DFT results

We ran HSE06 on the (110) surface of zinc-blende GaAs (space group F-43m) (6.0 Å film) and found that its computed Eg is 0.79 eV. As measured, bulk GaAs (F-43m) has a band gap of 1.37 eV (surface-barrier photoresponse).
We ran PET-OMat-S (machine-learned potential) on tetragonal Sc4InN5 (space group I4/m) and found that its K0 is 183 GPa.